First-principles data

Crystal	Space group	Case	experimental value	Theory	Remark	Result
La2Zn3Ge	Pmm2	-	-	PET-MAD-S 1.6 (machine-learned potential)	-	minimum optical phonon frequency ω_min at the Γ point (imaginary modes negative) 61.71 cm⁻¹
LaPd2B2C	I4/mmm	-	-	DFT (PBEsol)	-	enthalpy of formation -0.56 eV per atom
scandium(III) sulfide	R-3c	-	-	DFT (PBEsol)	without LO-TO splitting	highest optical phonon frequency at Γ 344 cm⁻¹
W3MoSO7	Pm	-	-	HSE06+D3(BJ)	-	cell volume per atom 11.9 A^3/atom
ZrSnSSe3	P3m1	at 1.5 GPa	-	DD-RSH-CAM+SOC	-	calculated band gap 1.03 eV
MoAl3	Fmmm	-	-	HSE06 hybrid DFT	-	D(E) averaged from about 0.4 eV below to about 0.4 eV above EF 0.544 states/eV per atom; maximum zone-centre phonon frequency ω_max of the modelled cell 413.3 cm⁻¹
Mg2GeO4	Imma	on the lattice of Mg2SiO4	Mg2GeO4 (spinel, Fd-3m): optical gap = 5.1 eV (film, spectroscopic ellipsometry)	optPBE-vdW	-	calculated band gap 3.60 eV
CaMgAu2Sn	I-4m2	-	-	SevenNet-0 (machine-learned potential)	without LO-TO splitting	highest optical phonon frequency at Γ 206 cm⁻¹
NiCu2Ag2	Cm	-	-	DFT (PBEsol)	-	D(E) averaged from about 0.4 eV below to about 0.4 eV above EF 0.545 states/eV per atom; G_VRH 40.46 GPa; Young's modulus (Voigt–Reuss–Hill average) 111.6 GPa; maximum zone-centre phonon frequency ω_max of the modelled cell 220.1 cm⁻¹; formation energy referenced to the I4/m phases of NiCu4 and NiAg4 74.29 meV/atom; ν_VRH 0.379
Ta2NbRuN4	Pmm2	-	-	DFT (PBEsol)	-	minimum optical phonon frequency ω_min at the Γ point (imaginary modes negative) -215.2 cm⁻¹
LaSnN	P4/nmm	on the lattice of LaSnO	-	HISS+SOC	-	D(E) averaged from about 0.2 eV below to about 0.2 eV above EF 0.654 states/eV per atom
K2TaBiO6	Fm-3m	-	-	HSE06 hybrid DFT	-	calculated min. direct gap 2.122 eV
monoclinic indium niobate	-	-	volume = 11.96 Å³/atom (diffraction)	HISS	-	cell volume per atom 11.8 A^3/atom
LiAgZnSiSe3Te	P1	-	-	DFT (PBEsol)	doubtful	hole effective mass (harmonic mean over directions) 0.634 m_0
MoSnS4	I-4	-	-	rSCAN	-	calculated band gap 0.23 eV
MgRh2NiC	P4/mmm	-	-	HSE06 hybrid DFT	-	enthalpy of formation -0.38 eV per atom